Ca<sub>3</sub>Cu<sub>3</sub>As<sub>2</sub>Sb [P-62m]; HSEsol; theoretical band-gap energy 0.3 eV
Ba2HfGeO6 [P4/mmm], -1% uniaxial strain along [100]; PET-OMat-S (machine-learned potential); atomic volume 14 Å³ per atom
intermetallic La<sub>2</sub>Rh<sub>4</sub>FeBi<sub>3</sub> [P-4m2]; AM05 (remark: not the ground state); heat of formation -0.4 eV per atom
Na<sub>2</sub>Ba<sub>2</sub>UO<sub>2</sub>S<sub>4</sub> [P-1], ε_[001] = +1.2%, uniaxial; r2SCAN; atomic volume 24 Å³ per atom [experiment: unstrained Na2Ba2UO2S4 (P-1): volume = 22.92 Å³/atom (100 K, diffraction)]
Pd2Ni2GeTa [P4mm]; r2SCAN; heat of formation -0.2 eV per atom
intermetallic Ti<sub>2</sub>Ru<sub>7</sub> [Fmmm], ε_[001] = +1.5%, uniaxial; PBEsol; atomic volume 14 Å³ per atom
MnGa<sub>2</sub>SbO<sub>8</sub> [Cmmm]; r2SCAN; maximum distance from O to its first-shell neighbors 2.004 Å
TlLuTe<sub>2</sub> (thallium lutetium telluride) [P6<sub>3</sub>/mmc]; PBEsol; effective mass of electrons 0.29 m_0
Bi<sub>3</sub>SbSe<sub>2</sub>Te<sub>4</sub> [Pm], -1% (010) biaxial strain; rev-vdW-DF2; elastic strain energy 1.401 meV per atom; average in-plane stress (tensile positive) -0.689 GPa
FeIr3 [P63/mmc]; PBEsol+DMFT (remark: not the ground state); max. long-lived d moment (PM state) 1.341 μ_B; largest instantaneous d-electron local moment 2.237 μ_B; effective mass enhancement 1.733
KNN (KNaNb<sub>2</sub>O<sub>6</sub>) [Amm2]; HSE06; theoretical lowest direct bandgap 3.973 eV
intermetallic Co<sub>2</sub>PtNi [Pmma]; MACE-MPA-0 (machine-learned potential); heat of formation -0.1 eV per atom
Ge<sub>3</sub>H<sub>10</sub>Cl<sub>2</sub>N<sub>2</sub>O<sub>4</sub> [P-1]; LDA (remark: doubtful: it includes the strain energy of another functional's geometry); heat of formation -0.3 eV per atom
intermetallic RuCoNi<sub>2</sub> [Imm2], ε_[001] = +0.75%, uniaxial; PET-OMat-S (machine-learned potential); atomic volume 12 Å³ per atom
intermetallic Nb<sub>3</sub>Al<sub>2</sub>Mo<sub>4</sub> [P-3m1], ε_[1-100] = -4.5%, uniaxial; PBEsol; atomic volume 16 Å³ per atom
intermetallic FeCo<sub>5</sub>Ga<sub>2</sub> [I4/mmm]; LDA (VWN); magnetic moment per atom 1.1 Bohr magnetons per atom
MgTl<sub>2</sub>CdF<sub>6</sub> (magnesium thallium cadmium fluoride) [P4/mmm], under 3 GPa pressure; PET-MAD-S 1.6 (machine-learned potential); atomic volume 15 Å³ per atom
MgZn5Se2Te4 [P3m1]; SCAN (remark: doubtful: it includes the strain energy of another functional's geometry); heat of formation -0.6 eV per atom
LaAg<sub>3</sub>Sb<sub>2</sub> (lanthanum silver antimonide) [P-3m1]; SOGGA; atomic volume 22 Å³ per atom
KGdRu<sub>2</sub>O<sub>6</sub> (potassium gadolinium ruthenium oxide) [P4/mmm], keeping the KLaRu<sub>2</sub>O<sub>6</sub> lattice; LAK; spin polarisation in the vicinity of the Fermi level -93.35 %
CdScPdNi [F-43m]; HSE06; atomic volume 16 Å³ per atom
intermetallic Ti<sub>5</sub>Ru<sub>7</sub> [P-3m1]; SevenNet-l3i5 (machine-learned potential); lowest zone-center optical phonon frequency (negative if imaginary) -32.91 cm-1
NiVO4 [P2/c], -1.5% uniaxial strain along [010]; r2SCAN; electronic DOS in a window of about ±0.4 eV centered on the Fermi energy 0.281 states/eV per atom; spin polarisation in the vicinity of the Fermi level 80.76 %; maximum site-projected spin moment 0.906 μ_B; elastic strain energy 1.390 meV per atom; uniaxial normal stress (compression negative) -3.388 GPa
K<sub>2</sub>NaYCl<sub>6</sub> (potassium sodium yttrium chloride) [R-3], -1.5% (0001) biaxial strain; r2SCAN; optical absorption threshold at 10 per micron 6.041 eV; power reflection coefficient at 589 nm 6.589 %; refractive index at a wavelength of 589 nm 1.691; imaginary part of the refractive index at 589 nm 0.000; refractive index at a wavelength of 193 nm 2.153; imaginary part of the refractive index at 193 nm 0.963